Calculated properties

DFT-r2SCAN predicts that BiSbO4 [I41/a] has an average volume per atom of 13.6 A^3/atom. In experiments on BiSbO4 (C2/c), the volume is 12.86 Å³/atom (293 K, diffraction).
PBEsol+D3(BJ) gives ZnHgMg2S4 [P3m1] (remark: doubtful: it includes the strain energy of another functional's geometry) a ΔE_f of -1.00 eV/atom.
DFT-r2SCAN gives the (100) surface of RbLiCl2 [Cmcm] (6.1 Å film) an electron affinity (EA) of 1.15 eV.
DFT-PBEsol gives the (110) surface of WMoGe4 [P4/mmm] (9.3 Å film) a density of states within about 0.2 eV of the Fermi energy of 0.630 states/eV per atom.
DFT-HSE06 gives the (010) surface of AlCdAgTe3 [Cm] (6.6 Å thin film) a mean nearest-neighbor separation of 2.643 Å, a slab thickness d between the centres of the outermost atoms of 5.097 Å and a smallest interatomic separation of 2.529 Å.
DFT-r2SCAN gives IrYGe [Pnma] a ΔE_f of -1.03 eV/atom.
DFT-HSE06 predicts that S substituting for P (site 1 of 3) in In8P3As2Sb3 [Cm] (1 in 9) (remark: doubtful) has a ΔE_sub of -0.06 eV.
revPBE0 gives Tl2CSe3 [C2/c] a calculated band-gap energy of 2.70 eV.
HSE12s predicts that a neutral Pd-on-In antisite defect in InPd2RhSc4 [R-3m] (32-atom simulation cell) has a density of states within about 0.4 eV of the Fermi energy of 0.468 states/eV per atom.
rev-vdW-DF2 gives AlPt6Sc [P4/mmm] a density of states within about 0.4 eV of the Fermi energy of 0.560 states/eV per atom.
DFT-r2SCAN gives the (11-20) surface of TiBaH4 [R-3m] (6.9 Å thin film) an electron work function of 1.46 eV.
PET-OMat-S (machine-learned potential) predicts that As incorporated on the Sn sublattice in Sn2Zn3Pt2 [P63/mmc] (substituted fraction x = 1/12) has a ΔE_sub of 0.52 eV.